DFT results

[r2SCAN meta-GGA] Mn₂CoGe (space group F4̄3m, no. 216): ΔE_f = -0.09 eV per atom
[DFT (PBEsol)] KCr₂F₇ (space group Cmmm, no. 65) (remark: not the ground state; without LO-TO splitting): highest optical phonon frequency at Γ = 525 cm^-1
[B1WC] Na₂PbI₄ (space group Imma, no. 74), Imma atomic arrangement with 46% mixed pairs: calculated band gap E_g = 3.20 eV
[HSE06 hybrid DFT] CsAuBr₂ (space group P4/nmm, no. 129): calculated min. direct gap = 2.109 eV, harmonic average of the effective mass of holes over crystal directions = 1.094 m₀
[DFT (PBEsol)] Sc₃IrO₆ (space group R3̄, no. 148), biaxial ε_∥ = -0.5%, (0001) plane: m_e* = 2.57 m₀
[HSE06 hybrid DFT] LiLa₂RuO₆ (space group C2/m, no. 12), biaxial ε_∥ = -2.4%, (001) plane: mean atomic volume = 11.7 Å³/atom [experimental value: unstrained LiLa2RuO6 (P21/c): volume = 12.20 Å³/atom (diffraction)]
[r2SCAN meta-GGA] CaP₂S₄ (space group I4/m, no. 87), with the lattice vectors of CaB₂S₄: density of states within about 0.2 eV of the Fermi energy = 0.310 states/eV per atom
[DFT (PBEsol)] AgTmS₂ (space group R3̄m, no. 166): mass density = 7.183 g/cm3, avg. NN distance r_NN = 2.705 Å, unit-cell parameter a = 3.965 Å, c-axis length = 17.37 Å, mean distance between the silver site and the 6 closest atoms = 2.714 Å
[MS-PBEl] Al₈C₂S₇O (space group Cm, no. 8), biaxial ε_∥ = -0.75%, (010) plane: mean atomic volume = 18.8 Å³/atom
[DFT-LDA] Cd5MgSe4Te2 (space group P3m1), +1.6% uniaxial strain along [11-20], other dimensions held (remark: doubtful: the gap is so narrow that the bands may be crossed or inverted): calculated min. direct gap = 0.043 eV
[MACE-MPA-0 (machine-learned potential)] TiNbMo₅ (space group Fmm2, no. 42): G_VRH = 80.24 GPa, Hill Young's modulus E_H = 216.7 GPa, ν_VRH = 0.351, longitudinal sound velocity v_l (polycrystalline) = 6.191 km/s, transverse wave speed c_T in a polycrystalline solid = 2.970 km/s, elastic Debye temperature θ_D = 393.1 K
[HSE06 hybrid DFT] WCo4NiSi9 (space group R3m), -2.4% uniaxial strain along [1-100]: calculated band gap E_g = 0.00 eV
[MACE-MPA-0+D3(BJ) (machine-learned potential)] Ag₂HgSiSeTe₃ (space group Cm, no. 8): G_VRH = 9.78 GPa, Hill Young's modulus E_H = 27.23 GPa, ν_VRH = 0.392, longitudinal sound velocity v_l (polycrystalline) = 2.946 km/s, transverse wave speed c_T in a polycrystalline solid = 1.240 km/s, elastic Debye temperature θ_D = 135.0 K
[r2SCAN meta-GGA] Ti₄NbCo₅ (space group P4/mmm, no. 123), P = 8 GPa: spin polarisation of the electronic states near the Fermi level = 36.17 %
[DFT-LDA] Mg₂NiAg (space group Fm3̄m, no. 225): c44 = 71.19 GPa, ν_VRH = 0.324, longitudinal sound velocity v_l (polycrystalline) = 5.018 km/s, transverse wave speed c_T in a polycrystalline solid = 2.558 km/s, elastic Debye temperature θ_D = 345.3 K
[optB86b-vdW] Pt7Pd (space group Fm-3m), at 6 GPa: density of states within about 0.2 eV of the Fermi energy = 1.840 states/eV per atom
[GLLB-SC] BaSrSeTe (space group R3m, no. 160): calculated min. direct gap = 3.927 eV
[PBEsol+SOC] TiAg (space group R-3m): density of states within about 0.2 eV of the Fermi energy = 1.298 states/eV per atom, energy relative to the P4/mmm phase = 68.07 meV atom⁻¹
[HSE06 hybrid DFT] Ti₃Si₅C₈ (space group P3m1, no. 156): calculated band gap E_g = 1.46 eV
[HSE06 hybrid DFT] CoPtNi₂Si₄ (space group I4mm, no. 107): density of states within about 0.2 eV of the Fermi energy = 0.190 states/eV per atom
[r2SCAN meta-GGA] V3Ag (space group Pm-3m), at 2.5 GPa: density of states within about 0.2 eV of the Fermi energy = 1.619 states/eV per atom, average v_F = 2.422 10⁵ m/s
[DFT-LDA] HfTiAu₂ (space group C2/m, no. 12): net magnetic moment μ = 0.29 μB per atom
[MACE-MPA-0+D3(BJ) (machine-learned potential)] LiAg₂Cl₃ (space group Fmmm, no. 69): mean atomic volume = 19.9 Å³/atom
[DFT (PBEsol)] PtFe₆Ni₇ (space group P4/mmm, no. 123): mean atomic volume = 11.1 Å³/atom